{"formula": "MoSSe", "case": "isolated sheet", "xc": "GGA-PBE", "mean distance to the nearest neighbour [Å]": 2.453, "height between the outermost atoms [Å]": 3.373, "lattice constant a [Å]": 3.250, "lattice constant b [Å]": 5.622, "mean distance from the Mo site to its 6 nearest neighbours [Å]": 2.477}
{"formula": "HfAlC2", "sg": "P4/mmm, No. 123", "xc": "GGA-PBEsol", "formation energy [eV/atom]": -0.08}
{"formula": "CdB2HfO6", "sg": "R-3, No. 148", "xc": "HSE", "computed smallest direct gap [eV]": 6.368}
{"formula": "ZrNbO4", "sg": "P-4m2, No. 115", "xc": "r²SCAN", "formation energy [eV/atom]": -3.18}
{"formula": "PdNiGe2", "sg": "Pmn2_1, No. 31", "case": "-1.6% equibiaxial strain in (010)", "xc": "GGA-PBE", "volume [Å³/atom]": 15.1}
{"formula": "SrSn3O4", "sg": "Cm, No. 8", "xc": "rev-vdW-DF2", "density [g/cm³]": 5.907, "mean distance to the nearest neighbour [Å]": 2.177, "lattice constant a [Å]": 5.118, "lattice constant b [Å]": 4.800, "lattice constant c [Å]": 11.63, "β of the conventional cell [°]": 92.58}
{"formula": "SrB6", "sg": "Pm-3m, No. 221", "xc": "GGA-PBE", "volume [Å³/atom]": 10.6}
{"formula": "Ga5AlN6", "sg": "Cm, No. 8", "case": "-0.8% equibiaxial strain in (001)", "xc": "GGA-PBEsol", "lattice constant a [Å]": 11.59, "lattice constant b [Å]": 3.144, "lattice constant c [Å]": 7.570, "density [g/cm³]": 5.731, "mean distance to the nearest neighbour [Å]": 1.921, "shortest distance from Al to its first shell of neighbours [Å]": 1.892}
{"formula": "HfO2", "sg": "P42/nmc", "lab value": "HfO2 (phase not stated): band gap = 6.0 eV (gate oxide)", "xc": "GW (G0W0 from PBE)", "computed band gap [eV]": 6.17}
{"formula": "InP", "sg": "I4/mcm, No. 140", "xc": "GGA-PBE", "density of states within about 0.2 eV of the Fermi level [states/eV per atom]": 0.543}
{"formula": "open-framework Si (Si24)", "lab value": "smallest direct gap = 1.51 eV (single crystal, optical absorption)", "xc": "GW (G0W0 from PBE)", "computed smallest direct gap [eV]": 1.113}
{"formula": "Ge3Ga2Te6", "sg": "R3m", "case": "+2% biaxial strain in the (0001) plane", "xc": "rev-vdW-DF2", "volume [Å³/atom]": 27.7}
{"formula": "Ba3WO6", "sg": "R-3, No. 148", "xc": "HSE03", "computed band gap [eV]": 4.06}
{"formula": "KLaZr2O6", "sg": "Amm2, No. 38", "xc": "SevenNet-0 (machine-learned potential)", "remark": "without LO-TO splitting", "highest zone-center phonon frequency [cm-1]": 732}
{"formula": "NbMoN2", "sg": "P-6m2, No. 187", "xc": "SCAN", "density of states within about 0.2 eV of the Fermi level [states/eV per atom]": 0.361}
{"formula": "Ta7Fe6", "sg": "R-3m, No. 166", "case": "+0.8% equibiaxial strain in (0001)", "xc": "GGA-PBEsol", "strain normal to the (0001) plane [%]": -0.839}
{"formula": "Au4PbP10", "sg": "R3m, No. 160", "xc": "PET-MAD-S 1.6 (machine-learned potential)", "shear modulus (Hill average) [GPa]": 39.04, "Young's modulus (Hill average) [GPa]": 100.3, "elastic constant C11 [GPa]": 128.7, "elastic constant C12 [GPa]": 43.66, "elastic constant C13 [GPa]": 49.32, "elastic constant C33 [GPa]": 161.4}
{"formula": "Co3Pt2Si10", "sg": "C2/m, No. 12", "xc": "r²SCAN", "density of states within about 0.4 eV of the Fermi level [states/eV per atom]": 0.212}
{"formula": "LiIn", "sg": "Fd-3m", "xc": "AM05", "density of states within about 0.2 eV of the Fermi level [states/eV per atom]": 0.196, "mean Fermi velocity [10⁵ m/s]": 6.209}
{"formula": "ordered Hf0.5Zr0.5Si2", "sg": "Pmma, No. 51", "case": "+1% equibiaxial strain in (010)", "xc": "PET-OMAD-S (machine-learned potential)", "energy relative to the unstrained cell [meV/atom]": 2.153, "mean in-plane stress, positive in tension [GPa]": 2.146}
{"formula": "LuPrSn6", "sg": "P4/mmm", "case": "+0.8% biaxial strain in the (001) plane", "xc": "r²SCAN", "net magnetic moment [μB/atom]": 0.32}
{"formula": "CrAsSe4", "case": "sheet", "xc": "GGA-PBEsol", "work function [eV]": 5.46}
{"formula": "Zr2HF", "sg": "P-4m2, No. 115", "case": "under 6 GPa pressure", "xc": "r²SCAN", "density of states within about 0.2 eV of the Fermi level [states/eV per atom]": 0.393}
{"formula": "PdCoSi2", "sg": "Pmc2_1, No. 26", "xc": "GGA-PBEsol", "remark": "doubtful: it includes the strain energy of another functional's geometry", "formation energy [eV/atom]": -0.58}
{"formula": "CsGeI3", "sg": "R3m", "xc": "r²SCAN", "bulk modulus [GPa]": 10}
{"formula": "ordered Hf0.75Zr0.25O2", "sg": "Pmm2, No. 25", "case": "-1.5% equibiaxial strain in (010)", "xc": "GGA-PBEsol", "remark": "doubtful", "hole mass (harmonic mean over directions) [m_e]": 1.972, "energy relative to the unstrained cell [meV/atom]": 4.873}
{"formula": "NbCoCu", "sg": "Imma", "case": "+1.6% biaxial strain in the (001) plane, other dimensions held", "xc": "PET-OMat-S (machine-learned potential)", "energy relative to the unstrained cell [meV/atom]": 8.310, "mean in-plane stress, positive in tension [GPa]": 6.045}
{"formula": "rock-salt InAs", "sg": "Fm-3m, No. 225", "xc": "WC", "density of states within about 0.2 eV of the Fermi level [states/eV per atom]": 0.566, "mean Fermi velocity [10⁵ m/s]": 8.481}
{"formula": "ThRu2Ge2", "sg": "I4/mmm, No. 139", "xc": "PET-OMat-S (machine-learned potential)", "formation energy [eV/atom]": -0.67}
{"formula": "ordered NaMg0.5Zn0.5As", "sg": "P-4m2, No. 115", "case": "+2% equibiaxial strain in (001)", "xc": "GGA-PBEsol", "lattice constant a [Å]": 4.307, "lattice constant c [Å]": 7.025, "density [g/cm³]": 3.639, "mean distance to the nearest neighbour [Å]": 2.755, "shortest distance from Zn to its first shell of neighbours [Å]": 2.639, "longest distance from Zn to its first shell of neighbours [Å]": 2.639}
{"formula": "Mg4As2O9", "sg": "P-3c1, No. 165", "case": "-3.6% equibiaxial strain in (0001), other strain components zero", "xc": "PET-OMAD-S (machine-learned potential)", "energy relative to the unstrained cell [meV/atom]": 35.84, "mean in-plane stress, positive in tension [GPa]": -17.23}
{"formula": "cubic perovskite PbSnO3", "lab value": "PbSnO3 (Fd-3m): band gap = 2.8 eV (powder, UV-vis diffuse reflectance)", "xc": "GW (G0W0 from PBE)", "computed band gap [eV]": 2.21}